When PbS0.5Se0.5 (alloy, Fm-3m) at ambient pressure is measured, the band gap is 0.33 eV (300 K). We ran vdW-DF2 on Pb₂SSe (space group #141) (under 2 GPa) and found that its theoretical direct gap E_g,dir is 0.612 eV.
When InCl (space group #63) is calculated with hybrid DFT (HSE06), the theoretical direct gap E_g,dir is 1.857 eV.
When CdHgS₂ (space group #156) is calculated with DFT (PBEsol), the average volume per atom is 25.2 Å³ per atom.
As measured, unstrained SrCl2 (Fm-3m) has a band gap of 7.5 eV. When cubic SrCl₂ (biaxial ε_∥ = +2.4%, (111) plane) is calculated with GW (G0W0@LDA), the theoretical E_g is 7.52 eV.
We ran DFT (PBEsol) on CsCl-type RhMn (in the RhGa lattice) and found that its theoretical E_g is 0.00 eV.
We ran DFT (r2SCAN) on TaIr5 (space group Cmmm) (+1.5% biaxial strain in the (001) plane, other dimensions held) and found that its mean density of states in a window of roughly ±0.2 eV centred on E_F is 0.585 states/eV per atom, its energy difference ΔE with respect to the unstrained lattice is 16.22 meV atom⁻¹ and its mean biaxial stress (tension positive) is 11.28 GPa.
We ran hybrid DFT (HSE06) on SrIrNiP₂ (space group #119) and found that its formation energy from the elements is -0.81 eV/atom.
We ran DFT (PBEsol) on EuOH (space group #166) (biaxial ε_∥ = -1.5%, (0001) plane) and found that its magnetic moment is 2.00 μB per atom.
When Ag2MgSnCl6 (space group R3) is calculated with hybrid DFT (HSE06), the average electron effective mass is 0.80 m_0.
In the lab, Si (Fd-3m) at ambient pressure shows a highest zone-centre phonon of 520 cm⁻¹ (Raman scattering). We ran modified Tersoff (force field) on BC8 Si (under 8 GPa) (remark: without LO-TO splitting) and found that its highest Γ-point phonon frequency is 587 cm⁻¹.
We ran DFT (PBEsol) on BaLa₂SnO₆ (space group #146) and found that its average volume per atom is 16.6 Å³ per atom.
We ran DFT (r2SCAN) on Ga₂PSb (space group #160) (-2.4% strain applied along the [0001] axis) and found that its theoretical E_g is 0.00 eV.
When Na3Ca3P2Sb (space group P-62m) is calculated with DFT (r2SCAN), the harmonic average of the effective mass of holes over crystal directions is 0.444 m_0.
When Mg₃Rh₂Ni (space group #65) is calculated with DFT (PBEsol), the incompressibility is 118 GPa.
We ran MACE-MPA-0 (machine-learned potential) on Hf₂Ti₂P (space group #164) and found that its lowest optical phonon frequency at Γ (imaginary shown as negative) is 83.28 cm⁻¹.
When GaAlB₂P₄ (space group #38) is calculated with SevenNet-l3i5 (machine-learned potential), the average volume per atom is 14.9 Å³ per atom.
We ran DFT (PBEsol) on K2ZnGeCl6 (space group R3) (+3% biaxial strain in the (10-10) plane) and found that its lowest optical phonon frequency at Γ (imaginary shown as negative) is 30.35 cm⁻¹.
We ran DFT (r2SCAN) on SrLaNO (space group #160) (remark: without LO-TO splitting) and found that its highest Γ-point phonon frequency is 470 cm⁻¹.
We ran HISS on Ag₂NbAsO₆ (space group #2) and found that its theoretical E_g is 4.17 eV.
When V₂InC (space group #194) is calculated with optB88-vdW, the average volume per atom is 13.4 Å³ per atom.
We ran DFT (PBEsol) on Sr2MgSb2 (space group Cmc21) (-1.6% uniaxial strain along [001]) and found that its average volume per atom is 32.8 Å³ per atom.
Experimentally, Cu2CdSnS4 (stannite, I-42m) has a band gap of 1.29 eV (direct). We ran DFT (r2SCAN) on kesterite Cu₂CdSnS₄ and found that its theoretical direct gap E_g,dir is 0.246 eV.
We ran EAM (force field) on Fe₄Pt₅ (space group #139) (remark: without LO-TO splitting) and found that its highest Γ-point phonon frequency is 279 cm⁻¹.
When AgCoSeS (space group Cm) is calculated with DFT (PBEsol), the formation energy from the elements is -0.29 eV/atom.